DFT results

With PBEsol+SOC, we obtain for PtCuSn2 intermetallic (P-3m1) an average DOS within approximately ±0.2 eV of the Fermi level of 0.401 states/eV per atom and a mean Fermi speed of 8.489 10⁵ m/s.
With PBE+D3(BJ), we obtain for ReSnS3Se (P3m1) an E_f of -0.22 eV per atom.
Calculations on AlGaAsSb (P3m1) ([0001] axis strained uniaxially by +0.8%) with PET-OMAD-S (machine-learned potential) yield a lowest zone-centre optic mode frequency (negative when imaginary) of 54.10 1/cm.
Calculations on cadmium zinc oxide (CdZnO2) (P3m1) (+4.5% biaxial strain parallel to (0001), zero out-of-plane strain) with PBEsol+D3 yield a theoretical VBM–CBM gap of 0.00 eV.
Calculations on aluminum yttrium nitride (Al2YN3) (Immm) with DFT-PBE yield an E_f of -1.10 eV per atom.
Calculations on 1T-HfS2 (P-3m1) with DFT (LDA) yield a lowest zone-centre optic mode frequency (negative when imaginary) of 155.3 1/cm.
With DFT-PBEsol, we obtain for HfZr intermetallic (P-6m2) an E_f of 0.00 eV per atom.
With DFT-PBEsol, we obtain for Ca2AsCl (P3m1) a B0 of 36 GPa.
With PET-OMAD-S (machine-learned potential), we obtain for lead bismuth selenide (Pb7Bi4Se13) (C2/m) ([100] axis strained uniaxially by -1%) a cell volume per atom of 28.5 A^3/atom. As measured, unstrained Pb7Bi4Se13 (C2/m) has a volume of 28.43 Å³/atom (100 K, diffraction).
With DFT (LDA), we obtain for mercury lead fluoride (HgPbF6) (P4/mmm) (using the HgGeF6 cell parameters) an average DOS within approximately ±0.2 eV of the Fermi level of 0.103 states/eV per atom.
With DFT-PBEsol, we obtain for Ag4CuNiIn2 intermetallic (Pmm2) a theoretical VBM–CBM gap of 0.00 eV.
Calculations on CsPb4As3 (P4/mmm) with DFT-PBE yield a cell volume per atom of 36.6 A^3/atom.